According to MACE-MPA-0 (machine-learned potential), Bi$_{3}$SbTe$_{6}$ (P2$_{1}$/m) has a volume of 37 Å³ per atom.
At the r²SCAN level, the neutral Sc vacancy in CoRu$_{3}$Sc$_{4}$ (I4/mmm) (32 atoms per supercell) shows a mean outward shift of the defect site's first shell of neighbours of -0.060 Å and a largest shift of a host atom of 0.121 Å.
According to r2SCAN+D3(BJ), U$_{2}$SO$_{3}$Cl$_{4}$ (R3m) (remark: doubtful: the cell and its end members may not have kept one structure) has an energy of mixing from UO2Cl2 and US2Cl2 in the R-3m structure of 8.860 meV/atom.
According to HSE06+D3, an isolated sheet of LaH$_{2}$I (R$\bar{3}$m) (2 layers thick) has an electron affinity of 3.4 eV.
According to r²SCAN, the AuIrHf$_{4}$(110) surface (P4/mmm) (film 6.8 angstroms in thickness) has a mean distance to the nearest neighbour of 2.794 Å, a distance between the film's outermost nuclei of 4.557 Å and a shortest distance between two atoms of 2.705 Å.
According to PBEsol, PdRh$_{2}$Mg$_{6}$ (P$\bar{3}$m1) (remark: without LO-TO splitting) has a highest zone-center phonon of 332 cm⁻¹.
At the r²SCAN level, Mo substituting for Si in SiC$_{2}$N$_{4}$ (Pn$\bar{3}$m) (1 out of 8) (remark: doubtful) shows a largest spin moment on one atom of 0.921 μB.
According to MACE-MPA-0 (machine-learned potential), the EuC$_{2}$(100) surface (I4/mmm) (film 7.6 angstroms in thickness) has a surface energy of 1.2 J/m².
At the optB88-vdW level, the neutral Zn vacancy (site 1 of 2) in Zn$_{3}$CdSe$_{4}$ (Pmm2) (32 atoms per supercell) (remark: doubtful: the moment doesn't fit the electron count, so bands are partly filled on this k-mesh) shows a net spin moment of the cell of 0.824 μB and a largest spin moment on one atom of 0.114 μB.
According to PET-OMat-S (machine-learned potential), Ni$_{6}$VGe$_{6}$ (P6/mmm) has a volume of 13 Å³ per atom.
At the PET-OMAD-S (machine-learned potential) level, Na2Ta2SeS3 (P3m1) shows a bulk modulus of 77 GPa.
According to HSE06, RhRuHf$_{2}$ (P4/mmm) has a theoretical band gap of 0.0 eV.
At the r²SCAN level, the FeWV$_{2}$(110) surface (Fm$\bar{3}$m) (film 6.2 angstroms in thickness) (remark: doubtful: the reference from which the result counts may be unsound) shows a surface energy of 2.6 J/m².
According to HSEsol, a sheet of CrSeI (Pmmn) (2 layers) has a largest spin moment on one atom of 3.139 μB.
According to r2SCAN+SOC, the TaTiSb(001) surface (I4/mmm) (film 7.1 angstroms in thickness) has a work function of 3.5 eV.
At the r²SCAN level, the CdAgNaSe$_{2}$(11$\bar{2}$0) surface (P3m1) (film 8.7 angstroms in thickness) shows an ionization energy of 5.2 eV.
According to PBEsol, GaMnB (Cmmm) has a volume of 11 Å³ per atom.
According to HSE06, the (110) surface of IrPtSi (F-43m) (9.9 Å film) has a work function of 5.1 eV.
At the PBEsol level, vanadium substituting for Cr in FeCrLaP$_{2}$ (I$\bar{4}$m2) (1 out of 5) shows a lattice constant a of 3.776 Å, a lattice constant c of 11.30 Å, a mean distance from the doped site to its 4 nearest neighbours of 2.286 Å and a change in volume per atom of 0.515 %.
According to r²SCAN, orthorhombic AgCNS (Pnnm) has a lattice constant a of 6.942 Å and a lattice constant b of 11.26 Å. When it is measured, a = 7.043, b = 11.219, c = 4.083 Å (diffraction, on the paper's own axes).
At the rev-vdW-DF2 level, Cu$_{2}$C$_{3}$S$_{3}$ (P$\bar{1}$) shows a density of states within about 0.4 eV of the Fermi level of 0.227 states/eV per atom.
At the HSE06 level, the CdAgCsTe$_{2}$(100) surface (I$\bar{4}$m2) (film 6.8 angstroms in thickness) shows an ionization energy of 4.1 eV.
At the SevenNet-l3i5 (machine-learned potential) level, the RbCsHCl(11$\bar{2}$0) surface (R3m) (film 9.1 angstroms in thickness) shows a surface energy of 0.2 J/m².
At the PBEsol level, MgCdS2 (Pna21) shows a volume of 24 Å³ per atom.